* HfSnPtSe$_6$, two-dimensional crystal: HSEsol theoretical largest energy gap near the Fermi level 1.570 eV, theoretical highest occupied to lowest unoccupied eigenvalue gap 1.570 eV
* YAlO$_3$ perovskite: DFT (PBEsol) theoretical largest energy gap near the Fermi level 5.654 eV, theoretical highest occupied to lowest unoccupied eigenvalue gap 5.654 eV
* CsSrF3 (Pm-3m), S substituting for F, 1 in 21: r2SCAN+D4 theoretical largest energy gap near the Fermi level 4.005 eV, theoretical highest occupied to lowest unoccupied eigenvalue gap 1.026 eV
* In$_5$GaAs$_2$Sb$_4$ (P1): PBE0+SOC (remark: doubtful) theoretical largest energy gap near the Fermi level 0.821 eV, theoretical highest occupied to lowest unoccupied eigenvalue gap 0.821 eV
* wurtzite-kesterite Ag$_2$ZnSiS$_4$: hybrid DFT (HSE06) theoretical largest energy gap near the Fermi level 2.986 eV, theoretical highest occupied to lowest unoccupied eigenvalue gap 2.986 eV; vs expt.: band gap 3.28 eV (monoclinic, direct)
* monoclinic Lu$_2$O$_3$: PBE0 theoretical largest energy gap near the Fermi level 6.421 eV, theoretical highest occupied to lowest unoccupied eigenvalue gap 6.421 eV; vs expt.: Lu2O3 (cubic, Ia-3): band gap 5.8 eV
* spinel GeCu$_2$O$_4$: B3PW91 theoretical largest energy gap near the Fermi level 3.079 eV, theoretical highest occupied to lowest unoccupied eigenvalue gap 3.079 eV, max. atomic spin moment m$_s$ 0.713 μ_B; vs expt.: ordered moment 0.89 μB (for Cu, 2 K, neutron powder diffraction)
* K$_2$NiPbN$_6$O$_{12}$ (Fm$\bar{3}$), selenium substituting for nitrogen, 1 in every 12 substituted: DD-RSH-CAM theoretical largest energy gap near the Fermi level 3.796 eV, theoretical highest occupied to lowest unoccupied eigenvalue gap 3.796 eV, net μ$_{spin}$ per cell 3 μ_B, max. atomic spin moment m$_s$ 1.823 μ_B